Simulation summary

formula	symmetry	case	theory	remark	E_f [eV atom⁻¹]	expt.
In3Al3P4As2	Cm	-	PET-OMAD-S (machine-learned potential)	-	-0.34	-
Ga5ScN6	P3m1	-	r²SCAN	doubtful: it includes the strain energy of another functional's geometry	-0.81	-
RuCu3	Pmmm	-	GGA-PBE	-	0.21	-
InAl2P3	R3	-	GGA-PBEsol	doubtful: it includes the strain energy of another functional's geometry	-0.44	-
ZrTaSi2	P21/m	-	GGA-PBE	doubtful: it includes the strain energy of another functional's geometry	-0.66	-
TiSiO4	C2	-	GGA-PBE	-	-2.84	-
CrNiAl	Amm2	-	GGA-PBE	-	-0.12	-
Y6AlN7	C2/m	-	r2SCAN+SOC	doubtful: it includes the strain energy of another functional's geometry	-1.75	-
MnCo4Ni3	P-4m2	-	GGA-PBEsol	-	0.00	-
Ni2SeTe	-	2D form	AM05	-	-0.15	-
WMoSe3Te	P3m1	-	PBE+D3(BJ)	-	-0.49	-
Sr2Tl2NP	Pmmm	-	GGA-PBEsol	-	-0.12	-
Pb2ZrNbO6	P4/mmm	-	GGA-PBE	-	-2.22	-
GeBi4Te7	P-3m1	-	r²SCAN	doubtful: it includes the strain energy of another functional's geometry	-0.21	formation enthalpy -191 kJ/mol, or -0.165 eV/atom (quantitative DTA)
AgLi2N	P4/mmm	-	MS2	doubtful: it includes the strain energy of another functional's geometry	-0.10	-
Mn2FeGaO5	P63/mmc	-	PBE+U	-	-1.92	-
VReIr6	P-6m2	-	GGA-PBE	-	-0.35	-
BaLaFe2O6	Fm-3m	-	DFT-LDA	-	-2.54	-
Ta2O5	Cmmm	-	MACE-MPA-0+D3(BJ) (machine-learned potential)	-	-3.02	Ta2O5 (phase not stated): formation enthalpy -2090 kJ/mol (298 K)
Ti2PSn	P63/mmc	-	rSCAN	doubtful: it includes the strain energy of another functional's geometry	-0.86	-
Rb4HfPtBr12	P-3m1	-	LAK	doubtful: it includes the strain energy of another functional's geometry	-1.66	-
Ba4Zr3HfO12	P4/mmm	-	r²SCAN	-	-3.61	-
Heusler YAu2In	Fm-3m	-	r²SCAN	-	-0.79	-
InBNAs	R3m	-	MACE-MPA-0 (machine-learned potential)	-	-0.05	-